Ta2NbMoP4 (space group P3m1), +4.5% biaxial strain in the (0001) plane, other dimensions held by PET-OMAD-S (machine-learned potential) → energy relative to the unstrained cell 64.73 meV/atom, mean in-plane stress, positive in tension 13.92 GPa
wurtzite GaP (space group P63mc) by PBE → shear modulus (Hill average) 50.17 GPa, Young's modulus (Hill average) 123.5 GPa, elastic constant C11 149.5 GPa, elastic constant C12 46.74 GPa, elastic constant C13 30.47 GPa; vs experiment: GaP (F-43m): shear modulus 55.3 GPa (isotropic average of measured elastic constants); GaP (zincblende, F-43m): Young's modulus 142.9 GPa (isotropic polycrystal average)